We ran LDA on Ni2AuCuIn8 (P422, #89) (under +2.25% shear between [001] and [110]) and found that its D(E) averaged from about 0.4 eV below to about 0.4 eV above EF is 0.428 states/eV per atom.
When CH3BCl5NSi (P21/m) is calculated with r2SCAN+D3(BJ), the volume per atom is 17.9 Å³ per atom. Experiment gives it a volume of 18.13 Å³/atom (100 K, diffraction).
We ran GGA-PBEsol on ZnSnO3 (Amm2) and found that its electron effective mass m* is 0.22 m0.
When scheelite-type HfGeO4 is calculated with GGA-PBEsol, the enthalpy of formation is -2.75 eV/atom.